crystal; symmetry; case; method; remark; result; lab value
MgZn5Se2Te4; P3m1, no. 156; -; evGW0@r²SCAN; -; calculated smallest direct gap 2.145 eV; -
Ru2VO6; P42/mnm, no. 136; -; DFT (r2SCAN); -; volume 10.1 Å³ per atom; -
hexagonal diamond silicon; P63/mmc, no. 194; [11-20]–[0001] shear strain: +1.5%; DFT-PBEsol; doubtful: the gap is so narrow that the bands may be inverted; mean electron effective mass 0.27 electron masses; unstrained Si (phase not stated): electron mass 0.19 m_e (lowest value of the anisotropic mass)
Au2CdSnS4; I-42m; -; vdW-DF3-opt2; -; volume 24.3 Å³ per atom; -
TeO2 (tellurium dioxide); P42/mbc, no. 135; -; GAM; -; calculated smallest direct gap 3.597 eV; TeO2 (alpha-TeO2 (paratellurite), P41212): smallest direct gap 3.79 eV (powder, diffuse reflectance spectroscopy)
MgCo2B2; I4/mmm, no. 139; -; DFT (r2SCAN); -; formation energy -0.24 eV per atom; -
InSnTe2; P4/mmm, no. 123; -; DFT (LDA); -; "density of states within about 0.2 eV of the Fermi level 0.441 states/eV per atom; mean Fermi velocity 5.730 10⁵ m/s"; -
C4Cl3CoO4Si; R3; -; TM; -; calculated smallest direct gap 3.905 eV; -
ordered Ge0.5Si0.5O2; P-421m, no. 113; -; LAK; -; calculated band gap 4.09 eV; -
Au2C3S3; P-1, no. 2; -; DFT (r2SCAN); -; calculated band gap 0.00 eV; -
Lu2BiO2; I4/mmm; at 8 GPa; PET-OMat-S (machine-learned potential); -; volume 17.6 Å³ per atom; -
B4BiAsSb2; Amm2, no. 38; ε_biax = +0.8% in the (001) plane; DFT (LDA); -; "onset of strong absorption (10 per μm) 2.470 eV; reflectance at 589 nm 37.54 %; refractive index at 589 nm 4.162; extinction coefficient at 589 nm 0.102; refractive index at 193 nm 1.385; extinction coefficient at 193 nm 3.169"; -